We ran GGA-PBEsol on monoclinic Y4NiPd3As4 (Pm, #6) and found that its average volume per atom is 18.2 A^3/atom.
When tetragonal SrLa2 (I4/mmm, #139) is calculated with AM05, the average volume per atom is 40.2 A^3/atom.
We ran vdW-DF on hexagonal Sc3RuGa2Al3 (P-62m, #189) and found that its average volume per atom is 18.5 A^3/atom.
When monoclinic Li3PSSe3 (Cm, #8) is calculated with PET-OMAD-S (machine-learned potential), the average volume per atom is 21.5 A^3/atom.
When cubic V3Al (Pm-3n, #223) is calculated with SevenNet-l3i5 (machine-learned potential), the average volume per atom is 13.9 A^3/atom.
We ran MACE-MPA-0 (machine-learned potential) on orthorhombic Ir2NiCu2Al5 (Amm2, #38) and found that its average volume per atom is 13.2 A^3/atom.
We ran MACE-MPA-0 (machine-learned potential) on beta-cristobalite SiO2 (I-42d) and found that its average volume per atom is 15.8 A^3/atom. As measured, SiO2 (P3221) has a volume of 13.03 Å³/atom (diffraction).
When orthorhombic TlScO2 (Ima2, #46) is calculated with SevenNet-l3i5+D3(BJ) (machine-learned potential), the average volume per atom is 18.2 A^3/atom.
When orthorhombic La3CeCu2O8 (Amm2, #38) is calculated with GGA-PBEsol, the average volume per atom is 13.6 A^3/atom.
When orthorhombic La2CuSn6 (Amm2, #38) is calculated with r²SCAN, the average volume per atom is 27.1 A^3/atom.
When tetragonal Sr4ZnCdGe4O2S12 (P-4, #81) is calculated with r²SCAN, the average volume per atom is 23.7 A^3/atom.
We ran MACE-MPA-0 (machine-learned potential) on monoclinic ZrSi2O6 (C2/c, #15) and found that its average volume per atom is 13.3 A^3/atom.
We ran MACE-MPA-0 (machine-learned potential) on tetragonal La2Y6AgAu3 (I4mm, #107) and found that its average volume per atom is 27.5 A^3/atom.
We ran PET-OMAD-S (machine-learned potential) on monoclinic Pd8SbSe2 (C2/m, #12) and found that its average volume per atom is 15.7 A^3/atom.
We ran r²SCAN+SOC on tetragonal LaIr4Ge6 (I-42m, #121) and found that its average volume per atom is 18.2 A^3/atom.
When orthorhombic Ca2MgNi2 (Immm, #71) is calculated with PET-OMat-S (machine-learned potential), the average volume per atom is 20.9 A^3/atom.
When tetragonal Zr2TaNbNi4Ge8 (I4mm, #107) is calculated with r²SCAN, the average volume per atom is 15.4 A^3/atom.
We ran PET-OMat-S (machine-learned potential) on cubic V4MnMo3 (Im-3m, #229) and found that its average volume per atom is 13.9 A^3/atom.
When monoclinic TaNb5B8 (C2, #5) is calculated with PET-MAD-S 1.6 (machine-learned potential), the average volume per atom is 10.5 A^3/atom.
When trigonal RbKAg2Te2 (P-3m1, #164) is calculated with r²SCAN, the average volume per atom is 33.1 A^3/atom.
We ran GGA-PBEsol on hexagonal NbCr6Sn5Ge (P-6m2, #187) and found that its average volume per atom is 15.9 A^3/atom.
When monoclinic MgIn2 (Cm, #8) is calculated with GGA-PBEsol, the average volume per atom is 24.0 A^3/atom.
We ran GGA-PBEsol on monoclinic Ba2Bi2O2Te3 (C2/m, #12) and found that its average volume per atom is 29.3 A^3/atom.
We ran MACE-MPA-0 (machine-learned potential) on tetragonal CaCo2As2 (P4/nmm, #129) and found that its average volume per atom is 16.0 A^3/atom.